{"compound": "GaP (gallium phosphide)", "system": "(110) face, thickness t = 17.5 Å", "method": "rSCAN", "E_vac − E_CBM [eV]": 4.27, "observed": "electron affinity 3.74 eV ((110) face, photoemission ionisation energy less the band gap)"}